Calculated properties

We ran DFT (PBEsol) on In3Ga3NAs5 [Pm, no. 6] (-1.6% [001] uniaxial strain) and found that its ΔE vs. the undeformed cell is 2.220 meV atom⁻¹ and its uniaxial stress σ (positive in tension) is -1.888 GPa.
In the lab, unstrained WMoS4 (alloy, P63/mmc) shows a band gap of 1.4 eV (photoluminescence at ambient conditions). We ran GW (G0W0@LDA) on WMoS4 [P-6m2, no. 187] (+1.5% [0001] uniaxial strain) and found that its calculated energy band gap is 1.4 eV.
When ScGa2AlO6 [Cm, no. 8] is calculated with LAK (remark: doubtful: it includes the strain energy of another functional's geometry), the formation energy is -2.8 eV/atom.
When ZrSiC2 [P3m1] (-1.6% biaxial strain in the (0001) plane) is calculated with DFT-LDA, the electron band mass is 0.66 m₀.
When HgAg6Cl8 [Fm-3m] is calculated with PET-OMat-S (machine-learned potential), the C44 is 5.71 GPa.
We ran vdW-DF2 on PdNiGeSi [Pmn2_1, no. 31] (remark: doubtful: it includes the strain energy of another functional's geometry) and found that its formation energy is 0.0 eV/atom.
We ran SevenNet-0 (machine-learned potential) on BaPbSi2O6 [Amm2] (remark: doubtful: it relaxed to a cell whose proportions differ from the given one's by over 8%) and found that its frequency of the lowest Γ-point optical mode (negative values denote imaginary frequencies) is -29.71 cm⁻¹.
When NaLiSiH6 [F-43m, no. 216] (-0.5% [111] uniaxial strain) is calculated with PET-OMAD-S (machine-learned potential) (remark: without LO-TO splitting), the highest phonon wavenumber at q = 0 (without LO–TO splitting) is 1868 cm⁻¹.
We ran DFT (PBEsol) on KLiTa2O6 [R32, no. 155] and found that its calculated direct band gap is 2.586 eV.
We ran MACE-MPA-0 (machine-learned potential) on MnFeCoNi5 [Pmm2] (-0.5% biaxial strain in the (001) plane) and found that its ΔE vs. the undeformed cell is 0.455 meV atom⁻¹ and its average in-plane normal stress (+ tensile, − compressive) is -1.301 GPa.
We ran DFT (PBEsol) on Sb2PCl [P3m1, no. 156] (remark: doubtful) and found that its density of states within about 0.4 eV of the Fermi energy is 0.355 states/eV per atom.
When In2SbP [P-4m2, no. 115] (using the In2AsP cell parameters) is calculated with DFT (PBE), the mean nearest-neighbour distance is 2.587 Å and the average Sb-site bond length (4 nearest neighbors) is 2.727 Å.
When ZrSe2 [Pca21] (at 7.5 GPa) is calculated with PET-OMAD-S (machine-learned potential), the mean atomic volume is 21 Å³ per atom.
When vanadium(II) selenide [Fm-3m, no. 225] (starting from the R-3m structure) is calculated with DFT-LDA (remark: not the ground state), the magnetic moment per atom is 1.3 μB per atom.
We ran DFT (PBE) on Na2NiSn3 [P63/mmc] and found that its magnetic moment per atom is 0.0 μB per atom.
We ran DFT (PBE) on calcium magnesium silicide [Pnma, no. 62] (+1.6% [001] uniaxial strain) and found that its maximum first-shell bond length around silicon is 3.206 Å and its avg. transverse strain εT is -0.355 %.
We ran PET-MAD-S 1.6 (machine-learned potential) on ScH2F [P4/mmm, no. 123] and found that its Voigt–Reuss–Hill shear modulus is 27.29 GPa, its E_VRH is 70.66 GPa, its C11 is 115.8 GPa, its C12 is 3.97 GPa, its C13 is 7.42 GPa and its C33 is 297.3 GPa.
When NaBiSe2 [R-3m] is calculated with DFT (PBE), the formation energy is -0.7 eV/atom.
When RuPtNiSi6 [P3m1, no. 156] is calculated with DFT (PBEsol) (remark: doubtful: it includes the strain energy of another functional's geometry), the formation energy is -0.4 eV/atom.
When hcp Y [P63/mmc] (+1.5% uniaxial strain along [11-20]) is calculated with r2SCAN meta-GGA, the density of states within about 0.2 eV of the Fermi energy is 1.866 states/eV per atom, the mean Fermi velocity ⟨vF⟩ is 2.807 10⁵ m/s, the ΔE vs. the undeformed cell is 1.399 meV atom⁻¹ and the uniaxial stress σ (positive in tension) is 0.937 GPa.
Experimentally, NbC (Fm-3m) has a zone-centre TO phonon of 17 THz (zone-centre optical mode, TO and LO not distinguished). When rock salt columbium carbide [Fm-3m, no. 225] is calculated with r2SCAN meta-GGA (remark: without LO-TO splitting), the highest phonon wavenumber at q = 0 (without LO–TO splitting) is 501 cm⁻¹.
When TaWO4 [P-421m] (-1.5% uniaxial strain along [100]) is calculated with DFT (PBEsol), the mean atomic volume is 11 Å³ per atom.
We ran r²SCAN+rVV10 on Be3CdO4 [I-42m, no. 121] (using the Be3ZnO4 cell parameters) and found that its C33 is 305.0 GPa, its C44 is 95.00 GPa, its ν_VRH is 0.361, its polycrystalline longitudinal sound velocity is 8.412 km s⁻¹, its transverse elastic wave velocity in the polycrystal is 3.923 km s⁻¹ and its θD^el is 660.9 K.
In experiments on LaNbO4 (monoclinic fergusonite, C2/c), the band gap is 4.35 eV (powder, UV-vis diffuse reflectance). When lanthanum orthoniobate [Cmmm, no. 65] is calculated with HSE06@PBE, the calculated energy band gap is 3.9 eV.